DFT (PBEsol) gives rock-salt AgCl [Fm-3m] a calculated widest gap near the Fermi level of 0.741 eV and a calculated gap between filled and empty levels of 0.741 eV. Measurements on AgCl (Fm-3m) find a band gap of 3.0 eV. DFT-LDA predicts that a (010) slab of GeSiC [C2/m] (5.1 Å slab) has a density of states within about 0.2 eV of the Fermi level of 0.421 states/eV per atom. DFT (r2SCAN) gives a (010) slab of VW3 [Cmmm] (6.7 Å slab) a surface energy of 3.5 J/m². DFT-LDA gives HZO [Pc] a volume of 11 Å³ per atom. HSE06@PBE predicts that the (11-20) surface of CdZnTe2 [R3m] (9.0 Å film) has an ionization potential of 5.7 eV. PBE+D3(BJ) predicts that an isolated sheet of In2SeS [R3m] (2 layers thick) has a calculated smallest direct gap of 1.253 eV. HSE06@PBE gives the (11-20) surface of SbPbAsO6 [P312] (7.8 Å film) an electron affinity of 4.1 eV. WC predicts that orthorhombic tin monoselenide [Pnma] has a calculated band gap of 0.5 eV. In experiments on SnSe (Pnma), the band gap is 0.9 eV (approximate).